PET-OMAD-S (machine-learned potential) predicts that Al1 As1 Ga1 Sb1 (R3m, No. 160) (biaxially strained by +0.8% in the (0001) plane) has a cell volume per atom of 26.2 Å3/atom.
PET-OMAD-S (machine-learned potential) predicts that Cd1 Te2 Zn1 (R3̄m, No. 166) has a cell volume per atom of 24.7 Å3/atom.
SevenNet-l3i5 (machine-learned potential) predicts that C15 LaIr₂ (uniaxial [110] strain of +1.2%) has a cell volume per atom of 19.4 Å3/atom. Measurements on unstrained LaIr2 (Fd-3m) find a volume of 18.92 Å³/atom (diffraction).
r2SCAN gives Heusler LiAg₂Sn a cell volume per atom of 18.1 Å3/atom. When LiAg2Sn (Fm-3m) is measured, the volume is 17.90 Å³/atom (293 K, diffraction).
PBE predicts that Co6 Ni17 Zr6 (Fm3̄m, No. 225) has a cell volume per atom of 13.0 Å3/atom.
SevenNet-0 (machine-learned potential) gives Ni3 Sb2 Sn2 (Cm, No. 8) a cell volume per atom of 18.5 Å3/atom.
PBE+rVV10L predicts that body-centered cubic Pd has a cell volume per atom of 15.2 Å3/atom. As measured, Pd (Fm-3m) has a volume of 14.75 Å³/atom (diffraction).
LAK predicts that B1 InN (biaxially strained by +1.5% in the (001) plane) has a cell volume per atom of 13.3 Å3/atom. As measured, unstrained InN (P63mc) has a volume of 15.39 Å³/atom (diffraction).